DFT results

Q: What does DFT (PBEsol) give for TiPbO$_{2}$Se (P4/mmm, #123)?
A: The volume is 16 Å³ per atom.

Q: What does PET-MAD-S 1.6 (machine-learned potential) give for HfN (P6$_{3}$/mmc, #194) (5 GPa, relaxed from P63/mmc)?
A: The volume is 11 Å³ per atom.
Measurements on HfN (Fm-3m) at ambient pressure find a volume of 11.53 Å³/atom (diffraction).

Q: What does SevenNet-0 (machine-learned potential) give for Ta$_{2}$W$_{2}$Ge$_{3}$Si$_{5}$ (Pm, #6)?
A: The volume is 15 Å³ per atom.

Task: estimate the GFN1-xTB (tight binding) result for fluorite-type CoSi2 (Fm-3m) (+2.4% biaxial strain in the (001) plane).
Answer: volume 14 Å³ per atom
In the lab, unstrained CoSi2 (Fm-3m) shows a volume of 12.87 Å³/atom (diffraction).

Task: estimate the DFT (PBE) result for Au2AsPO8 (C2).
Answer: volume 16 Å³ per atom

Task: estimate the DFT (PBE) result for In$_{4}$SiGe$_{3}$O$_{14}$ (R-3m, #166) (uniaxially strained by -3% along [1-100]).
Answer: volume 11 Å³ per atom

Task: estimate the DFT (PBE) result for Al3P2As (I-4m2).
Answer: volume 22 Å³ per atom

Task: estimate the DFT-LDA result for InPt$_{5}$Si (P4/mmm, #123).
Answer: volume 15 Å³ per atom